DFT-LDA predicts that titanium monosilicide (TiSi) (P4/mmm) (remark: without LO-TO splitting) has a top zone-centre optical mode of 371 cm^-1.

r2SCAN meta-GGA predicts that Sn2AlPtBa (Imm2) (cell parameters taken from BaPtInSn2) (remark: without LO-TO splitting) has a top zone-centre optical mode of 196 cm^-1.

r2SCAN meta-GGA gives Ir3Re (P6_3/mmc) (remark: without LO-TO splitting) a top zone-centre optical mode of 197 cm^-1.

SevenNet-l3i5 (machine-learned potential) gives Pb2ZnCdSb4 (I-4) (remark: without LO-TO splitting) a top zone-centre optical mode of 164 cm^-1.

r2SCAN+D3(BJ)-ATM gives Bi2Li3Cs3 (R-3m) (remark: without LO-TO splitting) a top zone-centre optical mode of 432 cm^-1.

DFT (PBEsol) gives HfTa2CN2 (I4mm) (remark: without LO-TO splitting) a top zone-centre optical mode of 693 cm^-1.

DFT (PBEsol) predicts that Ca4HgO5 (I4/m) (remark: without LO-TO splitting) has a top zone-centre optical mode of 392 cm^-1.

PET-OMAD-S (machine-learned potential) predicts that Ga2In5N7 (I-4m2) (remark: without LO-TO splitting) has a top zone-centre optical mode of 601 cm^-1.

MACE-MPA-0 (machine-learned potential) gives GaZnScCa (F-43m) (remark: without LO-TO splitting) a top zone-centre optical mode of 206 cm^-1.

HSE06 hybrid DFT predicts that Ba6Se3TeS2 (C2/m) (remark: without LO-TO splitting) has a top zone-centre optical mode of 181 cm^-1.

MACE-MPA-0 (machine-learned potential) gives Al5PdY (P4/mmm) (remark: without LO-TO splitting) a top zone-centre optical mode of 327 cm^-1.

DFT (PBEsol) gives GaAgY4 (P4/mmm) (remark: without LO-TO splitting) a top zone-centre optical mode of 152 cm^-1.

r2SCAN+D3(BJ) predicts that BaMgBiF (P4/nmm) (+1% biaxial strain in the (001) plane) (remark: without LO-TO splitting) has a top zone-centre optical mode of 271 cm^-1.

r2SCAN+D3(BJ) predicts that black P (Cmce) (+3% shear strain between [100] and [001]) (remark: without LO-TO splitting) has a top zone-centre optical mode of 483 cm^-1. Experiment gives unstrained P (orthorhombic A17 black phosphorus, Cmce) a highest zone-centre phonon of 467 cm⁻¹ (Raman).

r2SCAN meta-GGA predicts that Zn2OSe (P3m1) (pressure: 1 GPa) (remark: without LO-TO splitting) has a top zone-centre optical mode of 485 cm^-1.

DFT (PBEsol) gives PbRhNb (F-43m) (remark: without LO-TO splitting) a top zone-centre optical mode of 209 cm^-1.